Simulation summary

When NaFeI4 (space group I-4) is calculated with GGA-PBEsol, the average volume per atom is 43 Å³ per atom.
When CoNiAg (space group I4mm) is calculated with r²SCAN, the average volume per atom is 13 Å³ per atom.
When ordered Sr0.5Ca0.5I2 (space group P2/m) is calculated with r2SCAN+D3(BJ), the average volume per atom is 43 Å³ per atom.
We ran rVV10 on Sn2MoSiO6 (space group R3) and found that its average volume per atom is 15 Å³ per atom.
When ZrNiAs (space group P6_3/mmc) is calculated with HSE, the average volume per atom is 16 Å³ per atom.
When Hg3Ga3TeSe2I3 (space group P31m) is calculated with PET-MAD-S 1.6+D3(BJ) (machine-learned potential), the average volume per atom is 30 Å³ per atom.
We ran r²SCAN on Hf2Sn2O (space group P4/mmm) and found that its average volume per atom is 19 Å³ per atom.
We ran r²SCAN on SrMgAg2In2 (space group C2/m) and found that its average volume per atom is 25 Å³ per atom.
We ran PET-OMat-S (machine-learned potential) on Al3BN4 (space group P-43m) (-0.5% biaxial strain in the (110) plane) and found that its average volume per atom is 9 Å³ per atom.
When lithium tetraselenophosphate (space group Pmn2_1) is calculated with r²SCAN, the average volume per atom is 23 Å³ per atom.
When RhPt2Zn (space group Cmmm) (ε_biax = -1.5% in the (001) plane) is calculated with HSE, the average volume per atom is 14 Å³ per atom.
We ran r²SCAN on barium zinc oxide (space group P3_121) (uniaxial [1-100] strain of -1%) and found that its average volume per atom is 17 Å³ per atom. In the lab, unstrained BaZnO2 (P3121) shows a volume of 17.00 Å³/atom (diffraction).
When A15 trichromium silicide (ε_biax = -3% in the (111) plane) is calculated with OFR2, the average volume per atom is 11 Å³ per atom. Measurements on unstrained Cr3Si (Pm-3n) find a volume of 11.81 Å³/atom (diffraction).
We ran AM05 on ordered In0.5Al0.5BSb2 (space group Pmm2) and found that its average volume per atom is 25 Å³ per atom.
When Cs2PdH4 (space group P4_2/mnm) (uniaxial [001] strain of +1.2%) is calculated with GGA-PBEsol, the average volume per atom is 23 Å³ per atom.
When TaPt2 (space group I4/mmm) is calculated with HISS+SOC, the average volume per atom is 16 Å³ per atom. Measurements on TaPt2 (Cmcm) find a volume of 15.90 Å³/atom (diffraction).